cadmium thiogallate in Fd-3m by r²SCAN → hole eff. mass (directional harmonic avg.) 0.697 m₀; vs measured: CdGa2S4 (I-4): hole mass = 0.59 m_e (single crystal, 10 K, analysis of measured exciton spectra)
Li2NbBiO6 (lithium niobium bismuth oxide) in R3 by r2SCAN+rVV10 → hole eff. mass (directional harmonic avg.) 2.059 m₀